TaNb3As2Sb2 [Cm] by r2SCAN → volumetric mass density 9.158 g/cm^3, mean NN distance 2.663 Å, lattice parameter a 12.49 Å, lattice parameter b 3.570 Å, cell parameter along the c axis 7.232 Å, β (conventional cell) 106.3 deg
tetragonal Br2CsNa [P4/nmm] by PBEsol → volume per atom 37.5 Å^3/atom
rhombohedral AgMg4PdPt2 [R-3m] by HISS → volume per atom 16.2 Å^3/atom
Ti8AgPdZn2 [I4/mmm] by r2SCAN+D3(BJ)-ATM → volume per atom 16.1 Å^3/atom
Y5CoAu4 [P4/mmm] by HSE06 → net magnetic moment μ 0.11 μ_B/atom
D022 Pt3V by PBEsol+DMFT → largest screened d-shell local moment in the paramagnetic phase 0.655 μ_B, highest instantaneous on-site magnetic moment of the d electrons 1.980 μ_B, mass enhancement factor 1.407
monoclinic Hg4MgS2Se4Zn [Cm] by PET-OMat-S (machine-learned potential) → E_f -0.45 eV/atom
rhombohedral N4Sc3Sn2 [R-3m] by HSE06 → density of states within about 0.2 eV of the Fermi energy 0.248 states/eV per atom
orthorhombic HfO2 [Pbcn], -0.75% uniaxial strain parallel to [001] by MS-PBEl → volume per atom 12.2 Å^3/atom [experimental value: unstrained HfO2 (P21/c): volume = 11.53 Å³/atom (diffraction)]
orthorhombic CoCu6Ni [Cmmm] by HSE06 → net magnetic moment μ 0.35 μ_B/atom
tetragonal HfO4Sn [P4/nmm] by HLE17 (remark: doubtful) → hole effective mass (harmonic mean over directions) 1.111 m₀
monoclinic Ag3Fr4NaS4 [C2/m], P = 4 GPa by r2SCAN → lattice parameter a 15.12 Å, lattice parameter b 6.744 Å, cell parameter along the c axis 8.409 Å, volumetric mass density 6.254 g/cm^3, mean NN distance 2.718 Å, shortest Fr–neighbor distance in the first coordination shell 3.409 Å
monoclinic Fe3Mn3Ni2Pt2 [Pm] by PBEsol → avg. 1NN shell distance (Mn site) 2.616 Å
Fe4Ag3Pt2 [Imm2] by PET-OMat-S (machine-learned potential) → volume per atom 14.8 Å^3/atom
monoclinic La4P2SeV [P2/m] by MACE-MPA-0 (machine-learned potential) (remark: not the ground state) → E_f -0.99 eV/atom
hexagonal Ni2Si [P6_3/mmc], keeping the Pd2Si lattice by r2SCAN → mean NN distance 2.532 Å, avg. 1NN shell distance (Ni site) 2.726 Å